Simulation summary

Y3SnN2 (P63/mmc) by DFT-r2SCAN => volume 19 A^3/atom
tetragonal TlCl2 (I41/a) by HSEsol => volume 31 A^3/atom
orthorhombic Y2Te3 (Fddd) by DFT-r2SCAN => volume 35 A^3/atom
tetragonal Y2MgGa2 (P4/mbm) by DFT-PBEsol => volume 23 A^3/atom
trigonal Li2SnN2 (P-3m1) by DFT-r2SCAN => volume 10 A^3/atom
tetragonal PrZn2Ga2 (I4/mmm) by DFT-r2SCAN => volume 19 A^3/atom
tetragonal Nb8Fe (I4/mmm) by DFT-r2SCAN => volume 17 A^3/atom
rhombohedral AcIrI (R-3m) by rev-vdW-DF2 => volume 34 A^3/atom
orthorhombic ZnMnGeO4 (Pnma) by r²SCAN+U => volume 12 A^3/atom
monoclinic CuTi2O2(PO4)2 (P21/c) by r²SCAN+U => volume 11 A^3/atom
cubic GaMo4Te4Se4 (F-43m) by DFT-r2SCAN => volume 24 A^3/atom; vs measured: volume 23.03 Å³/atom (diffraction)
G-La2Si2O7 by DFT-r2SCAN => volume 14 A^3/atom; vs measured: La2Si2O7 (P-1): volume 13.17 Å³/atom (diffraction)
orthorhombic NdOSe (Cmce) by r²SCAN+rVV10 => volume 20 A^3/atom
monoclinic LiBaCu4V3O13 (P21/m) by r²SCAN+U => volume 12 A^3/atom
hexagonal RbCa(CO3)F (P-62m) by DFT-r2SCAN => volume 15 A^3/atom; vs measured: volume 15.51 Å³/atom (293 K, diffraction)
antiperovskite Y3AlC, without spin polarization by DFT-r2SCAN => volume 23 A^3/atom
tetragonal Hf3P (P42/n) by DFT-r2SCAN => volume 19 A^3/atom
SrCa2Mg (P4mm) by DFT-r2SCAN => volume 40 A^3/atom
trigonal Sn2Sb2Se5 (P-3m1) by DFT-r2SCAN => volume 28 A^3/atom
cubic Tl12Sb (Im-3) by DFT-r2SCAN => volume 31 A^3/atom
LiAu2Ga2 (P-3m1) by r²SCAN+rVV10 => volume 17 A^3/atom
Fe4Pd5 (I4/mmm) by DFT-r2SCAN => volume 14 A^3/atom
tetragonal Pd5SnTe2 (I4/mmm) by DFT-r2SCAN => volume 20 A^3/atom
tr3-CaSi2 by rev-vdW-DF2 => volume 22 A^3/atom; vs measured: CaSi2 (P-3m1): volume 22.25 Å³/atom (diffraction)